DFT results

| formula | space group | system | expt. | method | remark | result |
|---|---|---|---|---|---|---|
| hexagonal CsVCl3 | - | - | ordered moment 1.9 μB (CsNiCl3 type, single crystal, for V, extrapolated to 0 K) | r2SCAN+rVV10 | not the ground state | maximum local spin moment 2.619 μB |
| Sn2NiF6 | - | isolated sheet | - | DFT (r2SCAN) | - | maximum local spin moment 1.754 μB |
| AmOBr | P4/nmm, #129 | - | - | HISS | - | maximum local spin moment 5.385 μB |
| Fe3Pt4Ni2 | C2/m | (100) surface, 3.9 Å film | - | DFT-PBEsol | doubtful: the result may have an error that comes from the set-up or the analysis | maximum local spin moment 3.076 μB |
| Rb2AgFeF6 | Fm-3m, #225 | Hg_Ag defect, 1 in 4 | - | PBEsol+SOC | not the ground state | maximum local spin moment 4.085 μB; maximum on-site orbital magnetic moment (absolute value) 0.057 μB |
| La2FeAlO6 (100) | I4/m, #87 | 10.8 Å film | - | hybrid DFT (HSE06) | not the ground state; doubtful: the result may have an error that comes from the set-up or the analysis | maximum local spin moment 4.131 μB |
| MoZnInF6 (11-20) | P312, #149 | 8.2 Å film | - | r2SCAN+rVV10 | - | maximum local spin moment 1.967 μB |
| ordered Sr0.75Ca0.25S | Cmmm, #65 | N_S defect (next to 1 Ca and 5 Sr), 1 in 16 | - | DFT (r2SCAN) | doubtful: two programs disagree under PBEsol | maximum local spin moment 0.870 μB |
| SrVZnF6 (11-20) | P312, #149 | 5.4 Å film | - | hybrid DFT (HSE06) | - | maximum local spin moment 2.343 μB |
| BaOsF6 (11-20) | R-3, #148 | 11.2 Å film | - | AM05 | - | maximum local spin moment 1.454 μB |
| CrSb3SeS7 | R3m, #160 | - | - | hybrid DFT (HSE06) | - | maximum local spin moment 2.903 μB |
| Rb4CuSi2O7 | P-1, #2 | - | - | WC | - | maximum local spin moment 0.493 μB |
| CaV3O8 | C2/m | (110) surface, 4.7 Å film | - | r2SCAN+rVV10 | - | maximum local spin moment 0.819 μB |
| MnPdS2 | R-3m | (10-10) surface, 3.6 Å film | - | HISS | - | maximum local spin moment 3.871 μB |
| Tl2ReCl2Br4 (001) | C2/m, #12 | 17.7 Å film | - | HLE16 | not the ground state | maximum local spin moment 2.539 μB |
| delafossite CuGaO2 | R-3m | Mo substituting for Ga, 14.3% Mo | - | DFT-PBEsol | doubtful: two programs disagree under PBEsol | maximum local spin moment 1.560 μB |
| Hf5ZrVN7 | R3m, #160 | C_N defect (site 5 of 7), 4.76% C | - | hybrid DFT (HSE06) | - | maximum local spin moment 2.004 μB |
| SnTaVS6 | Cm, #8 | isolated sheet, 2 layers | - | HSE06+D3(BJ) | - | maximum local spin moment 1.784 μB |
| GdNbO4 | C2/c, #15 | - | - | DFT-PBEsol | - | maximum local spin moment 6.809 μB |
| MgSm2IrO6 (010) | P21/c, #14 | 8.4 Å film | - | DFT-PBEsol | - | maximum local spin moment 5.012 μB |
| LiLa4Ti3O12 | P-1 | neutral La-on-Ti antisite (site 2 of 3), 40-atom cell | - | hybrid DFT (HSE06) | - | maximum local spin moment 0.203 μB |
| VTl2F4 | I4/mmm, #139 | - | - | DFT-PBEsol | doubtful | maximum local spin moment 2.315 μB |
| RaMn2O3 | C2/m, #12 | - | - | DFT (r2SCAN) | - | maximum local spin moment 4.133 μB |
| NpCl3 (0001) | P63/m, #176 | 6.3 Å film | - | hybrid DFT (HSE06) | - | maximum local spin moment 3.965 μB |
| KCrSeTe | R3m, #160 | - | - | DFT-PBEsol | - | maximum local spin moment 3.033 μB |
| Rb2RuCl4Br2 | I4/mmm, #139 | - | - | r2SCAN+SOC | - | maximum local spin moment 1.502 μB; maximum on-site orbital magnetic moment (absolute value) 0.270 μB |
| ScCoNiGe2 (100) | I-4m2, #119 | 3.8 Å film | - | DFT-PBEsol | doubtful | maximum local spin moment 0.000 μB |
| Ni2GeO4 | Fd-3m, #227 | Pd_Ni defect, 1 in 8 | - | r2SCAN+rVV10 | - | maximum local spin moment 1.681 μB |
| Fr2AgInCl6 | Fm-3m, #225 | V_Fr^× defect, 40-atom cell | - | DFT (r2SCAN) | - | maximum local spin moment 0.106 μB |
| YCuMnTe3 | Cmcm | - | - | hybrid DFT (HSE06) | - | maximum local spin moment 4.514 μB |
| monoclinic FeAsO4 | - | - | ordered moment 4.01 μB (for Fe, 4.2 K, time-of-flight neutron powder diffraction) | DFT-PBEsol | not the ground state | maximum local spin moment 3.788 μB |
| KCrS2 (11-20) | P-3m1, #164 | 7.2 Å film | - | DFT-PBEsol | - | maximum local spin moment 2.775 μB |